Formula & Space group & Case & Functional & Remark & Result & expt. \\
\hline
Ir2PtNiSi4 & Pm & -1% biaxial strain in the (001) plane & PBEsol & - & electronic DOS in a window of about ±0.2 eV centered on the Fermi energy 0.196 states/eV per atom; strain energy E$_s$ 3.315 meV atom⁻¹; direction-averaged in-plane stress σ$_{ip}$ (positive for tension) -3.796 GPa & - \\
LiAgTaNbO$_6$ & No. 146 & +1% [1-100] uniaxial strain & HSE06@PBE & - & theoretical lowest direct bandgap 4.065 eV & - \\
PbSn$_5$O$_6$ & No. 99 & (001) plane strained biaxially by +3% & PBE0@PBE & - & theoretical lowest direct bandgap 2.814 eV & - \\
In$_4$Ga$_2$NSb$_5$ & No. 156 & - & PBEsol & - & calculated density 5.789 g/cm^3; average nearest-neighbor distance ⟨d$_{NN}$⟩ 2.566 angstrom; a-axis lattice constant 4.336 angstrom; unit-cell parameter c 21.52 angstrom; mean N-site bond distance (CN = 4) 2.385 angstrom & - \\
AgO$_2$ & No. 63 & - & vdW-DF & - & electronic DOS in a window of about ±0.2 eV centered on the Fermi energy 0.808 states/eV per atom & - \\
ZnCu$_2$ & No. 139 & (001) plane strained biaxially by -1% & PBE & - & electronic DOS in a window of about ±0.2 eV centered on the Fermi energy 0.301 states/eV per atom; average Fermi velocity 10.71 10⁵ m/s; strain energy E$_s$ 0.232 meV atom⁻¹; direction-averaged in-plane stress σ$_{ip}$ (positive for tension) -0.476 GPa & - \\
Ge2Ga2Te5 & P-3m1 & +1% biaxial strain in the (0001) plane & LDA & doubtful & electronic DOS in a window of about ±0.2 eV centered on the Fermi energy 0.355 states/eV per atom & - \\
Hf$_4$CN$_3$ & No. 166 & +1% [0001] uniaxial strain & PET-OMat-S (machine-learned potential) & - & strain energy E$_s$ 1.243 meV atom⁻¹; longitudinal stress in uniaxial tension (+) or compression (−) 3.311 GPa & - \\
SrCeO$_3$ & No. 156 & (0001) plane strained biaxially by -1% & PBE & - & V/N 16 Å³ per atom & - \\
cubic perovskite BaBiO$_3$ & - & initialized in Pm-3m symmetry & PBEsol & - & calculated density 7.878 g/cm^3; average nearest-neighbor distance ⟨d$_{NN}$⟩ 2.363 angstrom; a-axis lattice constant 4.364 angstrom; minimum pair distance r$_{min}$ around Bi sites 2.182 angstrom & BaBiO3 (orthorhombic): density 7.88 g/cm³ \\
Bi3SbSe6 & - & sheet, +1% uniaxial strain in its plane, at right angles to a shortest lattice vector & PBE & - & conduction band minimum below the vacuum level 4.8 eV & - \\
TiPtS$_4$ & No. 10 & - & r²SCAN+D3(BJ) & - & V/N 19 Å³ per atom & - \\
SnSSe & No. 186 & - & B3PW91 & - & theoretical electronic band gap 1.6 eV & SnSSe (alloy, P-3m1): band gap 1.59 eV (nanostructure, diffuse reflectance) \\
HfWTi$_3$C$_5$ & No. 160 & - & PBEsol & - & electronic DOS in a window of about ±0.2 eV centered on the Fermi energy 0.234 states/eV per atom & - \\
Mg$_2$BrCl$_3$ & No. 12 & - & r2SCAN & doubtful: it includes the strain energy of another functional's geometry & ΔE vs. Cm order -0.704 meV atom⁻¹ & - \\
YAlO$_3$ & No. 140 & - & PBE0@PBE & - & theoretical lowest direct bandgap 6.293 eV & - \\